{"compound": "Mg2SiO4 (magnesium orthosilicate)", "space_group": "Cmc2_1, No. 36", "method": "M06", "theoretical maximum gap around the Fermi energy [eV]": 7.848, "theoretical E_gap (HOMO-LUMO) [eV]": 7.848, "experiment": "Mg2SiO4 (forsterite, Pnma): band gap = 8.7 eV (300 K, normal-incidence specular reflectance)"}
{"compound": "BeCdGe2P4", "space_group": "I-4, No. 82", "method": "LAK", "theoretical maximum gap around the Fermi energy [eV]": 1.593, "theoretical E_gap (HOMO-LUMO) [eV]": 1.593}
{"compound": "rocksalt aluminum nitride", "system": "Cr replacing Al (Cr_Al), 1 in 27", "method": "DFT (PBEsol)", "theoretical maximum gap around the Fermi energy [eV]": 1.992, "theoretical E_gap (HOMO-LUMO) [eV]": 1.992, "experiment": "undoped AlN (2H wurtzite, P63mc): band gap = 6.3 eV (direct)"}
{"compound": "HgCN2 (mercury(II) cyanamide)", "space_group": "P2_1/c, No. 14", "system": "Ge replacing N (Ge_N) (3-fold site), 1 in 16", "method": "hybrid DFT (HSE06)", "remark": "doubtful: a missing or small moment may come from starting with too little spin, or none", "theoretical maximum gap around the Fermi energy [eV]": 2.377, "theoretical E_gap (HOMO-LUMO) [eV]": 0.000}
{"compound": "Al3As5In3P", "space_group": "Pm, No. 6", "system": "Mg replacing Al (Mg_Al) (next to 3 As and 1 P), 1 in 6", "method": "hybrid DFT (HSE06)", "theoretical maximum gap around the Fermi energy [eV]": 1.286, "theoretical E_gap (HOMO-LUMO) [eV]": 0.000}
{"compound": "AlCrMnO4 spinel", "space_group": "Imma, No. 74", "system": "neutral Cr-on-Al antisite (Cr_Al), 28-atom cell", "method": "hybrid DFT (HSE06)", "theoretical maximum gap around the Fermi energy [eV]": 3.769, "theoretical E_gap (HOMO-LUMO) [eV]": 3.769, "net spin magnetisation per cell [μ_B]": 5, "largest local spin magnetic moment μ_spin [μ_B]": 4.211}
{"compound": "hexagonal Ga2S3", "space_group": "P61", "system": "Ge substituting for S (site 3 of 3), 1 in 18", "method": "hybrid DFT (HSE06)", "theoretical maximum gap around the Fermi energy [eV]": 1.855, "theoretical E_gap (HOMO-LUMO) [eV]": 1.855, "experiment": "undoped Ga2S3 (Cc): band gap = 3.2 eV"}
{"compound": "cubic hafnium(IV) nitride", "system": "La replacing Hf (La_Hf), 1 in 12", "method": "mTASK", "theoretical maximum gap around the Fermi energy [eV]": 1.719, "theoretical E_gap (HOMO-LUMO) [eV]": 0.000, "experiment": "undoped Hf3N4 (I-43d): band gap = 2.05 eV (soft X-ray absorption and emission spectroscopy)"}
{"compound": "Cs2K2ZnSb2 (cesium potassium zinc antimonide)", "space_group": "R-3m, No. 166", "system": "neutral Sb-on-Zn antisite (Sb_Zn), 28-atom cell", "method": "sX-LDA", "theoretical maximum gap around the Fermi energy [eV]": 0.560, "theoretical E_gap (HOMO-LUMO) [eV]": 0.560, "net spin magnetisation per cell [μ_B]": 1, "largest local spin magnetic moment μ_spin [μ_B]": 0.269}
{"compound": "Ge2O8TiZr", "space_group": "Cm, No. 8", "method": "hybrid DFT (HSE06)", "theoretical maximum gap around the Fermi energy [eV]": 4.588, "theoretical E_gap (HOMO-LUMO) [eV]": 4.588}
{"compound": "Al6GaNP6", "space_group": "Cm, No. 8", "system": "As replacing P (As_P) (site 5 of 6), 1 in 18", "method": "HSEsol", "theoretical maximum gap around the Fermi energy [eV]": 1.459, "theoretical E_gap (HOMO-LUMO) [eV]": 1.459}
{"compound": "NaSe (sodium diselenide)", "space_group": "P6_3/mmc, No. 194", "method": "DD-r2SCANH", "theoretical maximum gap around the Fermi energy [eV]": 2.032, "theoretical E_gap (HOMO-LUMO) [eV]": 2.032}